First-principles data

SrZnGa3 (Fmm2) by hybrid DFT (HSE06) => density of states within about 0.4 eV of the Fermi level 0.271 states/eV per atom
L12 TaCo3 (Pm-3m, cubic), substitutional Cu on the Co site, 1 in every 24 substituted by DFT (PBEsol) => density of states within about 0.4 eV of the Fermi level 1.041 states/eV per atom
Ni3Au3InSn5 (P3m1, trigonal) by AM05 => density of states within about 0.4 eV of the Fermi level 0.457 states/eV per atom
ZrNi2Si2 (I4/mmm, tetragonal), substitutional Ga on the Si site, 5.56% Ga doping by DFT-LDA => density of states within about 0.4 eV of the Fermi level 0.616 states/eV per atom
PdNi2Sn4 (R-3m) by DFT (PBEsol) => density of states within about 0.4 eV of the Fermi level 0.371 states/eV per atom
Li2BaCd2Ge2 (R-3m), Pb substituting for Ge, 1 in 8 by MS-B86bl => density of states within about 0.4 eV of the Fermi level 0.253 states/eV per atom
tetragonal SRO (I4/mcm, tetragonal) by MS0 => density of states within about 0.4 eV of the Fermi level 0.273 states/eV per atom, spin polarisation near the Fermi level -79.87 %, largest spin moment on one atom 1.406 μB; vs expt.: SrRuO3 (Pnma): ordered moment = 1.4 μB (for Ru, at a low temperature, by neutron diffraction, on a powder)
TaCu2 (P6/mmm), Zr substituting for Ta, 1 in 12 by DFT (PBEsol) => density of states within about 0.4 eV of the Fermi level 0.310 states/eV per atom
Ba2AuIn4Ge3 (C222, orthorhombic), substitutional Bi on the Ge site (4-fold site), 1 in every 9 substituted by DFT (PBEsol) => density of states within about 0.4 eV of the Fermi level 0.392 states/eV per atom
Ca2CuO3 (Immm) by hybrid DFT (HSE06) => density of states within about 0.4 eV of the Fermi level 0.097 states/eV per atom
NiAgCu2Al6 (P3m1, trigonal) by r²SCAN+rVV10 => density of states within about 0.4 eV of the Fermi level 0.244 states/eV per atom
In2GaTe3 (C2/m, monoclinic) by DFT-LDA => density of states within about 0.4 eV of the Fermi level 0.424 states/eV per atom
Zr5N5O2 (C2/m, monoclinic), neutral Zr monovacancy (next to 5 N and 1 O), periodic cell with 36 atoms by BLYP (remark: doubtful: the average over energy may be far from the value at the Fermi level itself, and can even change the other way) => density of states within about 0.4 eV of the Fermi level 0.093 states/eV per atom
La4Sn3 (I-43d, cubic) by DFT (PBEsol) => density of states within about 0.4 eV of the Fermi level 0.705 states/eV per atom, shear modulus (Hill average) 27.94 GPa, Young's modulus (Hill average) 70.75 GPa, elastic constant C11 100.9 GPa, elastic constant C12 25.18 GPa, elastic constant C44 22.77 GPa
Zr3CoNi2Al3 (P-62m) by HISS => density of states within about 0.4 eV of the Fermi level 0.414 states/eV per atom
Ni5GaBi (P4/mmm, tetragonal), substitutional In on the Bi site, 1 in every 4 substituted by r²SCAN+SOC => density of states within about 0.4 eV of the Fermi level 0.781 states/eV per atom